Computed values

## Co2AgPd [P2/m]
PBEsol results
E_form: 0.30 eV/atom

## ZnCoTe2 [R-3m]
PBE results
E_form: 0.02 eV/atom

## ReWS3Te [P3m1]
LDA results
remark: doubtful: it includes the strain energy of another functional's geometry
E_form: -0.59 eV/atom

## NiCrBa2O6 [P4/mmm]
PBEsol results
remark: doubtful: it includes the strain energy of another functional's geometry
E_form: -2.00 eV/atom

## FeTaB [P-62m]
PBEsol results
E_form: -0.69 eV/atom

## CrMo2VN4 [P-6m2]
PBE results
remark: doubtful: it includes the strain energy of another functional's geometry
E_form: -0.81 eV/atom

## Mo2TiHfSi4 [Pmm2]
r2SCAN results
E_form: -0.30 eV/atom

## Ti2Fe2O7 [C2/m]
PBE+U results
E_form: -2.64 eV/atom

## InScYN3 [P3m1]
PBEsol results
E_form: -1.21 eV/atom

## Ga2Cd3Pt3 [Pmm2]
PBE results
E_form: -0.24 eV/atom

## RhMnGe [P-62m]
PBEsol results
E_form: -0.35 eV/atom

## ZnMn11O16 [C2]
PBE+U results
E_form: -2.04 eV/atom

## L12 AgCu3 [Pm-3m]
AM05 results
E_form: 0.09 eV/atom

## LiHf5 [P-62m]
LDA results
remark: doubtful: it includes the strain energy of another functional's geometry
E_form: 0.19 eV/atom

## AgCuIn2 [Pmmm]
r2SCAN results
E_form: 0.09 eV/atom

## W2MoSi6 [C2/m]
PET-OMat-S (machine-learned potential) results
E_form: -0.38 eV/atom

## Ta2LiCsO6 [R3m]
PBE results
remark: doubtful: it includes the strain energy of another functional's geometry
E_form: -2.45 eV/atom

## IrCo2RuSi8 [Pmmm]
optB86b-vdW results
remark: doubtful: it includes the strain energy of another functional's geometry
E_form: -0.39 eV/atom

## zinc-blende indium phosphide
LDA results
E_form: -0.22 eV/atom
experimental value: formation enthalpy -88.7 kJ/mol (298 K)

## GaHgSSe [R3m]
LDA results
E_form: -0.22 eV/atom

## Al7As2Sb5 [R3m]
PBE results
E_form: -0.23 eV/atom

## HgCuKI4 [P222]
MACE-MPA-0 (machine-learned potential) results
E_form: -0.72 eV/atom

## NiScBa3O6 [R-3c]
PBE+U results
E_form: -2.79 eV/atom

## B2 PdSc
PBE results
E_form: -0.93 eV/atom
experimental value: formation enthalpy -179 kJ/mol, or -0.926 eV/atom

## HfZr2SiN4 [Pmm2]
MS2 results
remark: doubtful: it includes the strain energy of another functional's geometry
E_form: -1.25 eV/atom

## BiAgSr [P6_3/mmc]
PBEsol results
E_form: -0.65 eV/atom

## Sn2In3 [Fmmm]
PBEsol results
E_form: 0.00 eV/atom

## TiSiC2 [P3m1]
PBEsol results
E_form: -0.11 eV/atom

## CrPtO2 [C2/m]
SCAN results
remark: doubtful: it includes the strain energy of another functional's geometry
E_form: -1.79 eV/atom

## BeCd5Se6 [P-3m1]
PET-OMAD-S (machine-learned potential) results
E_form: -0.41 eV/atom

## ZrHfSr2O6 [P4/mmm]
LDA results
E_form: -3.63 eV/atom

## ZnMgSi2O6 [R3]
PBE results
remark: doubtful: it includes the strain energy of another functional's geometry
E_form: -2.36 eV/atom